Simulation summary

r2SCAN+rVV10 run on monoclinic In2Ga2P3As (Pm), (001) plane strained biaxially by -0.75% finished: volume per atom = 23.1 Å³/atom
SevenNet-0 (machine-learned potential) run on La2Sc3LuO9 (P3m1) finished: c11 = 170.1 GPa, c12 = 176.4 GPa, c13 = 100.3 GPa, c33 = 158.3 GPa, c44 = 62.85 GPa
optB88-vdW run on triclinic C10H8Br2Cl2N2Pt (P-1), pressure: 1 GPa finished: volume per atom = 12.1 Å³/atom [measured: C10H8Br2Cl2N2Pt (P-1) at ambient pressure: volume 13.07 Å³/atom (150 K, diffraction)]
r2SCAN run on tetragonal HfZrTiSiO8 (I-4) finished: volume per atom = 10.2 Å³/atom
PBE run on Nb3Ni2Si (Fd-3m) finished: volume per atom = 14.7 Å³/atom
r2SCAN run on tetragonal Fe4O5 (I4/m) finished: N(E) within ~0.2 eV of EF = 0.532 states/eV per atom, spin polarization near the Fermi level = -100 %, maximum local spin moment = 3.933 μB
PET-OMat-S (machine-learned potential) run on Au2ZnSiS3Se (Cm) finished: heat of formation = -0.32 eV atom⁻¹
MS-PBEl run on trigonal TaNbPt2Se6Te2 (P3m1) finished: N(E) within ~0.4 eV of EF = 0.330 states/eV per atom
PBEsol run on HfNi4S4 (I-42m) (remark: without LO-TO splitting) finished: top zone-centre optical mode = 455 cm⁻¹
HSE06@PBE run on orthorhombic SbSeI (Pnma), (001) plane strained biaxially by +0.75% finished: computed band-gap energy = 1.99 eV [measured: unstrained SbSeI (SbSI type, Pnma): band gap 1.61 eV]
PBEsol run on trigonal ScPbIO6 (P312) (remark: doubtful: two programs disagree under PBEsol) finished: extinction coefficient at 589 nm = 0.497
r2SCAN run on Sc2Hf5ZrN8 (I4/mmm) finished: volume per atom = 11.5 Å³/atom
r2SCAN run on cubic Mg3CuN (Pm-3m) finished: volume per atom = 14.8 Å³/atom
rVV10 run on triclinic C4H5N3O5 (P-1), (001) plane strained biaxially by +1.5% finished: volume per atom = 9.6 Å³/atom [measured: unstrained C4H5N3O5 (P-1): volume 9.84 Å³/atom (170 K, diffraction)]
PBEsol run on monoclinic MgSnN2 (Cm) (remark: doubtful) finished: direction-averaged hole mass mh (harmonic mean) = 1.425 m_e
HSE06 run on cubic TiOsFeAl (F-43m), (001) plane strained biaxially by +2.4% finished: magnetic moment = 0.73 μ_B/atom
HSE06 run on tetragonal Ta4Os (I4/m) finished: c33 = 390.6 GPa, c44 = 110.2 GPa, ν_VRH = 0.321, longitudinal sound speed in the polycrystalline material = 4.622 km s⁻¹, isotropic aggregate VS = 2.373 km s⁻¹, θD from the mean sound velocity = 307.3 K
PBEsol run on TiGaBr6 (R-3) finished: c33 = 62.30 GPa, c44 = 24.58 GPa, ν_VRH = 0.195, longitudinal sound speed in the polycrystalline material = 3.322 km s⁻¹, isotropic aggregate VS = 2.045 km s⁻¹, θD from the mean sound velocity = 226.9 K
PBEsol run on trigonal ErAlSi2 (P-3m1) finished: magnetic moment = 0.61 μ_B/atom
r2SCAN run on trigonal Nb2Co4Al3 (P-3m1) finished: magnetic moment = 0.60 μ_B/atom
HSE06 run on rhombohedral In2Al3AsP4 (R3m), biaxially strained by +1.6% in the (0001) plane, cell otherwise fixed finished: mean nearest-neighbour distance = 2.444 Å, min. In–1NN distance = 2.529 Å, maximum first-shell bond length around indium = 2.575 Å
PBEsol run on trigonal Zr2PdAu3Al2 (P3m1) finished: N(E) within ~0.2 eV of EF = 0.516 states/eV per atom
PBEsol run on tetragonal Mg2CuAlTe4 (I-42m) finished: heat of formation = -0.53 eV atom⁻¹
PBEsol run on L10 PtMn, +0.75% uniaxial deformation along [100] finished: volume per atom = 14.0 Å³/atom [measured: unstrained PtMn (P4/mmm): volume 14.66 Å³/atom (diffraction)]